DFT results

PBEsol run on Na2Ta2Se3S [P3m1] (remark: doubtful) finished: static k value = 13
PBEsol run on Na2Nb2Se3S [P3m1] (remark: doubtful) finished: static k value = 14
PBEsol run on CsScH2P2O8 [P21/c], +4.5% uniaxial strain along [100], other dimensions held finished: static k value = 10
r2SCAN run on α-lithium nitride, +2% biaxial strain in the (0001) plane finished: static k value = 11 [observed: unstrained Li3N (P6/mmm): static permittivity = 10.5 (in the basal plane, infrared reflectivity)]
PBEsol run on Rb2InH5 [P4/mmm] finished: static k value = 11
PBEsol run on Mg3Be3Se5Te [P3m1] finished: static k value = 8
PBEsol run on trilithium phosphate [I-42m] finished: static k value = 6
PBEsol run on SrN6 [P2_1/m] finished: static k value = 8 [observed: SrN6 (Fddd): static permittivity = 8.3]
PBEsol run on Cu2GaScO4 [P-3m1] finished: static k value = 12
r2SCAN run on cesium hexafluorogermanate [Fm-3m] finished: static k value = 5
PBEsol run on Cs3RbBr4 [Im-3m] finished: static k value = 9
PBEsol run on LiAgIn2Se4 [I-4] (remark: doubtful) finished: static k value = 11
PBEsol run on Sr2ZrO2S2 [I4/mmm] finished: static k value = 32
r2SCAN run on Zr4N2O5 [I4cm], +2% biaxial strain in the (110) plane finished: static k value = 31
r2SCAN run on Na5NpO6 [C2/m] finished: static k value = 11
PBEsol run on indium(III) fluoride [R-3c] finished: static k value = 6
PBEsol run on titania [P6_3/mmc] finished: static k value = 7 [observed: TiO2 (rutile, P42/mnm): static permittivity = 85 (microwave substrate)]
PBEsol run on CaCdZnSe3 [Imm2] finished: static k value = 9
SG4 run on cadmium orthostannate [Fddd] (remark: doubtful) finished: static k value = 18